{"formula": "GaBPSb", "sg": "P3m1", "case": "biaxial ε∥ = +4.5%, (0001) plane", "xc": "PBE0@PBE", "calculated E_gap [eV]": 1.41}
{"formula": "Li2O", "sg": "Fm-3m", "case": "+2% biaxial strain in the (001) plane, other dimensions held", "experiment": "unstrained Li2O (Fm-3m): band gap 8.0 eV", "xc": "mBJ", "calculated E_gap [eV]": 7.15}
{"formula": "Al3In", "sg": "Pm-3m", "xc": "PET-OMAD-S (machine-learned potential)", "volume [Å^3/atom]": 18.6}
{"formula": "TiSiC2", "sg": "P3m1", "case": "under uniaxial strain of -1% in the [0001] direction", "xc": "DFT (LDA)", "volume [Å^3/atom]": 11.2}
{"formula": "AgAl3 intermetallic", "sg": "P4/mmm", "xc": "WC", "remark": "doubtful", "average electron speed at the Fermi level [10⁵ m/s]": 9.454}
{"formula": "InGaP2", "sg": "P3m1", "experiment": "In0.5Ga0.5P (alloy): band gap 1.99 eV (13 K, direct)", "xc": "DFT (LDA)", "calculated E_gap [eV]": 0.57}
{"formula": "wurtzite AlN", "sg": "P63mc", "experiment": "band gap 6.0 eV (direct)", "xc": "HSE06@PBE", "calculated minimum direct band gap [eV]": 5.537}
{"formula": "ordered Sn0.25Si0.75", "sg": "P3m1", "case": "biaxial ε∥ = -1.6%, (0001) plane", "xc": "DFT-PBEsol", "C44 [GPa]": 34.59, "E_strain [meV atom⁻¹]": 6.515, "mean biaxial stress (tension positive) [GPa]": -2.778, "Poisson's ratio νH in the Hill approximation": 0.290, "longitudinal sound speed in the polycrystalline material [km/s]": 6.020, "transverse elastic wave velocity in the polycrystal [km/s]": 3.275}